DFT results

| compound | space group | functional | electron phonon coupling lambda | three lowest branches share of lambda [%] | superconducting temperature [K] | superconducting temperature anisotropic [K] | superconducting temperature by McMillan's formula [K] | superconducting temperature by Allen and Dynes formula [K] | measured |
|---|---|---|---|---|---|---|---|---|---|
| Nb₄CoSi | P4/mcc, tetragonal | r²SCAN | 0.73 | 14 | 6.2 | 6.7 | 6.6 | 6.8 | superconducting temperature 6 K |